How well do first-principles methods describe UPt (Cmcm)?

Net moment: calculated: r²SCAN 0 μB/atom | lab: 0.113 μB (saturation moment per atom, CrB type); 0.1 μB (saturation moment per atom, CrB type, approximate, magnetization)
Volume: calculated: r²SCAN 22.9 Å³/atom | lab: 21.93 Å³/atom (diffraction)